Simulation summary

Calculations on AlGaPAs [I212121] with DFT-PBE yield a volume per atom of 22 A^3/atom.
Experimentally, RuSc (Pm-3m) has a volume of 16.43 Å³/atom (diffraction). Calculations on B2 RuSc [No. 221] with DFT-PBEsol yield a volume per atom of 16 A^3/atom.